First-principles data

formula, symmetry, system, functional, remark, result, experimental value
CdZnMn4O8, F222, +3% biaxial strain in the (001) plane, LAK, -, maximum local spin moment 3.692 μ_B, -
tetragonal Ag₂Cr₂MnO₇, "P4̄2₁m, tetragonal", -, PBE+U, -, maximum local spin moment 4.500 μ_B, -
TiCrO3, R32, "+3% biaxial strain in the (0001) plane, other dimensions held", GGA-PBE, -, "maximum local spin moment 2.222 μ_B; elastic strain energy 23.65 meV per atom; average in-plane normal stress (+ tensile, − compressive) 11.84 GPa", -
orthorhombic Rb₄MnCu₃F₁₂, "Amm2, orthorhombic", -, r²SCAN, -, maximum local spin moment 4.430 μ_B, -
trigonal Cs₄BiVCl₁₂, "P3̄m1, trigonal", -, GGA-PBE, -, maximum local spin moment 0.429 μ_B, -
tetragonal Ta₂V₂Ni₂B, "I4̄m2, tetragonal", -, GGA-PBE, -, maximum local spin moment 0.240 μ_B, -
Fe4C, Pm-3m, -, LDA, -, maximum local spin moment 2.686 μ_B, -
β-copper(II) diphosphate, -, -, HSE, -, maximum local spin moment 0.794 μ_B, -
trigonal NbCrN₂, "P3m1, trigonal", -, GGA-PBE, doubtful, maximum local spin moment 1.695 μ_B, -
Cs2Mn4O9, I-42d, -, PBE+U, -, maximum local spin moment 3.050 μ_B, -
cubic Pb₂FeBiO₆, "Fm3̄m, cubic", -, LDA+U, not the ground state, maximum local spin moment 3.229 μ_B, -
hexagonal Ta₇Mn₆C₈, "P6/m, hexagonal", -, GGA-PBE, -, maximum local spin moment 1.070 μ_B, -
spinel copper(II) gallate, -, -, MS2, not the ground state, maximum local spin moment 0.648 μ_B, -
rhombohedral bismuth iron oxide, -, -, PW91, -, maximum local spin moment 3.691 μ_B, "ordered moment 3.9 μB (for Fe, give or take 0.2, including the spin that spreads onto neighbouring oxygen, at 5 K, by inelastic neutron scattering, on a single crystal)"
Ba3CoO4F, I4/mcm, -, r²SCAN, -, maximum local spin moment 2.880 μ_B, -
monoclinic InFe₂GaO₅, "C2/c, monoclinic", -, r²SCAN, -, maximum local spin moment 3.650 μ_B, -
Sr2YV3O9, P1, -, PBE+U, -, maximum local spin moment 1.800 μ_B, -
monoclinic sodium hexafluoronickelate(III), "P2₁/c, monoclinic", -, r²SCAN, -, maximum local spin moment 2.220 μ_B, -
Ba2CrVO6, Fm-3m, -, PBE+U, -, maximum local spin moment 2.850 μ_B, -
ilmenite-type MnSnO3, R-3, -3% biaxial strain in the (0001) plane, mBJ, -, maximum local spin moment 4.598 μ_B, -
orthorhombic PdCo₂F₆, "Cmce, orthorhombic", -, PBE+U, -, maximum local spin moment 2.780 μ_B, -
yavapaiite-type BaMoP₂O₈, -, under biaxial strain of -1% in the (001) plane, GGA-PBEsol, -, "maximum local spin moment 1.667 μ_B; elastic strain energy 1.434 meV per atom; average in-plane normal stress (+ tensile, − compressive) -1.323 GPa", "BaMoP2O8 (C2/m): ordered moment 1.42 μB (for Mo, with a calculated covalent form factor, at 1.5 K, by neutron diffraction, on a powder)"
MnNi₂Cl₆, -, 2D slab, vdW-DF2, -, maximum local spin moment 4.629 μ_B, -
monoclinic MgMnOSe, "Pm, monoclinic", under biaxial strain of -1% in the (010) plane, GGA-PBEsol, -, maximum local spin moment 4.068 μ_B, -